{"compound": "As1 B6 N5", "space_group": "Cm, No. 8", "method": "PET-MAD-S 1.6 (machine-learned potential)", "average volume per atom [Å^3/atom]": 7}
{"compound": "LuPdGe", "space_group": "P63mc", "method": "PW91", "remark": "without LO-TO splitting", "maximum zone-center phonon frequency (no LO-TO splitting) [cm-1]": 199}
{"compound": "GaAl4P4As", "space_group": "R3m", "method": "DFT-r2SCAN", "harmonic mean of the directional hole effective masses [m_e]": 0.346}
{"compound": "greenockite (CdS)", "system": "(11-20) biaxial strain, ε = +2.4%", "method": "DFT-PBEsol", "lowest zone-center optical phonon frequency (negative if imaginary) [cm-1]": 42.43}
{"compound": "baddeleyite-type TaNO", "observed": "volume = 10.66 Å³/atom (diffraction)", "method": "MACE-MPA-0 (machine-learned potential)", "average volume per atom [Å^3/atom]": 11}
{"compound": "γ′-Ni₃Al", "method": "DFT-r2SCAN", "lowest zone-center optical phonon frequency (negative if imaginary) [cm-1]": 219.1}
{"compound": "Al1 B1 N2", "space_group": "P-4m2, No. 115", "system": "-3.6% biaxial strain parallel to (001), zero out-of-plane strain", "method": "LDA (VWN)", "remark": "doubtful", "harmonic mean of the directional hole effective masses [m_e]": 0.860}
{"compound": "ordered ZrNCl₀.₅Br₀.₅", "space_group": "Pmm2, No. 25", "system": "(001) biaxial strain, ε = -0.8%", "method": "PBE+D3(BJ)", "theoretical bandgap energy [eV]": 1.9}
{"compound": "hexagonal HfB₂", "observed": "bulk modulus = 282 GPa (powder, radial X-ray diffraction under pressure)", "method": "MACE-MPA-0 (machine-learned potential)", "K0 [GPa]": 242}
{"compound": "rutile (TiO₂)", "system": "(001) biaxial strain, ε = -0.75%", "observed": "unstrained TiO2 (P42/mnm): volume = 10.39 Å³/atom (300 K, diffraction)", "method": "SevenNet-l3i5 (machine-learned potential)", "average volume per atom [Å^3/atom]": 11}
{"compound": "ordered ZnSe₀.₅S₀.₂₅Te₀.₂₅", "space_group": "Pm, No. 6", "system": "(010) biaxial strain, ε = -1.5%", "method": "PBE+D4", "theoretical bandgap energy [eV]": 1.0}
{"compound": "ordered In₀.₂₅Ga₀.₇₅As", "space_group": "Amm2, No. 38", "method": "DFT (LDA)", "remark": "without LO-TO splitting", "maximum zone-center phonon frequency (no LO-TO splitting) [cm-1]": 262}